In the lab, MnTe2 (Pa-3) shows a formation enthalpy of -30 kcal/mol (298 K).
Q: What does DFT (LDA) give for pyrite-type MnTe2?
A: The ΔEf is -0.08 eV per atom.

Experimentally, Tl2SeO4 (Pnma) has a formation enthalpy of -0.935 eV/atom (298 K).
Task: estimate the DFT (r2SCAN) result for β-K2SO4-type Tl2SeO4.
Answer: ΔEf -0.91 eV per atom

Experimentally, RuGa (Pm-3m) has a formation enthalpy of -70.8 kJ/mol (give or take 0.024, by direct synthesis calorimetry).
Q: What does rVV10 give for B2 RuGa (Pm-3m, no. 221)?
A: The ΔEf is -0.21 eV per atom.

Q: What does r2SCAN-L give for chalcopyrite CuAlTe2?
A: The ΔEf is -0.41 eV per atom.

Q: What does vdW-DF-cx give for monoclinic Zn2P2S6 (C2/m, no. 12)?
A: The ΔEf is -0.45 eV per atom.

Measurements on CaSe (Fm-3m) find a formation enthalpy of -88 kcal/mol (298 K).
Q: What does vdW-DF2 give for rock-salt CaSe?
A: The ΔEf is -2.17 eV per atom.

Task: estimate the vdW-DF-cx result for rhombohedral NaInO2 (R-3m, no. 166).
Answer: ΔEf -1.74 eV per atom

Task: estimate the r2SCAN-L result for tetragonal PdSe (P4_2/mbc, no. 135).
Answer: ΔEf -0.36 eV per atom

Q: What does vdW-DF-cx give for β-pyrochlore CsOs2O6?
A: The ΔEf is -1.32 eV per atom.

Experiment gives TiTe2 (P-3m1) a formation enthalpy of -50.9 kcal/mol.
Task: estimate the DFT-PBEsol result for 1T-TiTe2 (P-3m1, no. 164).
Answer: ΔEf -0.71 eV per atom

Task: estimate the r2SCAN+D3 result for Ba3Ta2Se9 (P21/c).
Answer: ΔEf -1.51 eV per atom

Task: estimate the PBE0 result for orthorhombic Ba2HgS5 (Pnma, no. 62).
Answer: ΔEf -1.32 eV per atom